First-principles data

crystal  symmetry  system  measured  method  remark  result
Fe7Zn  P4/mmm  double counting: fixed, bands: pbesol, kelvin: 600  -  PBEsol+DMFT at 600 K with a fixed double counting, paramagnetic  -  DMFT gap in the paramagnetic phase 0.0 eV; maximum persistent local magnetic moment along one axis in the paramagnetic state (DMFT) 1.98 Bohr magnetons; largest equal-time local moment along one axis in DMFT 2.44 Bohr magnetons
GaAlSb2  R3m  -  -  HSEsol  -  volume per atom 28.4 Å3/atom
Cu2MnSiTe4  I-42m  -  -  DFT (r2SCAN)  -  ρ_calc 5.49 g/cm³; energy relative to competing phases 21 meV/atom; cohesive energy 3.33 eV atom⁻¹
Mn2AlCr3S8  R-3m  -  -  DFT (r2SCAN)  -  largest atomic magnetic moment 4.14 Bohr magnetons; μ_0M 0.00 T; energetic preference for ferromagnetism over the lowest-lying alternative ordering -9 meV per magnetic atom
Li2Ni(CO3)2  P2_1/c  -  -  DFT (r2SCAN)  -  formation energy -1.69 eV atom⁻¹
Fe3Ge  Pm-3m  -  Fe3Ge (P63/mmc): volume = 12.21 Å³/atom (diffraction)  DFT (r2SCAN)  -  volume per atom 12.3 Å3/atom
rock-salt zirconium monosulfide  Fm-3m  -  ZrS (P4/nmm): volume = 19.88 Å³/atom (diffraction)  DFT (r2SCAN)  -  volume per atom 17.8 Å3/atom
Rb3Hg4Bi2  C2/m  -  -  DFT-PBEsol  -  formation energy -0.30 eV atom⁻¹
Cu5Cr2O10  P-1  -  -  r2SCAN+U  -  formation energy -1.16 eV atom⁻¹
CuC3N4H5S  P2_1/c  -  volume = 10.54 Å³/atom (296 K, diffraction)  r2SCAN+rVV10  -  volume per atom 10.1 Å3/atom
AgAsSe  Pbcn  -  -  hybrid DFT (HSE06)  -  calculated E_gap 0.65 eV
Bi5V2O12  C2  -  -  a test of r2SCAN+U's magnetic order (no splitting calculated)  not an altermagnet  average altermagnetic splitting ⟨ΔE⟩ from HSE06 0.000 eV
AgIn5S8  F-43m  -  -  DFT (r2SCAN)  -  volume per atom 23.0 Å3/atom
lutetium manganite (LuMnO3)  Pnma  -  -  r2SCAN+U  -  net magnetization 0.80 μ_B/atom
Fe8Co  I4/mmm  (101) surface  -  DFT (r2SCAN)  -  workfunction 3.99 eV
spinel manganese thiochromite  -  -  -  DFT (r2SCAN)  -  bulk elastic modulus 88 GPa
HfNb6Mo2  C2/m  (110) face  -  DFT (r2SCAN)  -  workfunction 3.65 eV
Co2GaAl  Fm-3m  -  -  DFT (r2SCAN)  -  volume per atom 11.5 Å3/atom
AgCu2SbS4  I-42m  -  -  hybrid DFT (HSE06)  -  calculated E_gap 0.71 eV
B2 TiCo  Pm-3m  double counting: fixed, bands: pbesol, kelvin: 600  TiCo (Pm-3m): band gap = 0 eV (a metal, no gap)  PBEsol+DMFT at 600 K with a fixed double counting, paramagnetic  -  DMFT gap in the paramagnetic phase 0.0 eV; m*/m_band (DMFT) 1.68; Sommerfeld coefficient γ per formula unit from DMFT 10.7 mJ/(mol K²); maximum persistent local magnetic moment along one axis in the paramagnetic state (DMFT) 0.47 Bohr magnetons; largest equal-time local moment along one axis in DMFT 1.62 Bohr magnetons
Cd2Zn2TeSe3  C2  -  -  r2SCAN+rVV10  -  formation energy -0.70 eV atom⁻¹
BaInPb  Pnma  -  -  DFT (r2SCAN)  -  modulus of rigidity (G) 15.4 GPa; elastic modulus 40 GPa
Fe6Ga  C2/m  -  -  DFT (r2SCAN)  -  largest atomic magnetic moment 2.71 Bohr magnetons; μ_0M 2.13 T; magnitude of the spin polarisation of the Fermi-level density of states 32 %; energetic preference for ferromagnetism over the lowest-lying alternative ordering 107.8 meV per magnetic atom
MgNi2P4  Fddd  -  -  DFT (r2SCAN)  -  volume per atom 15.6 Å3/atom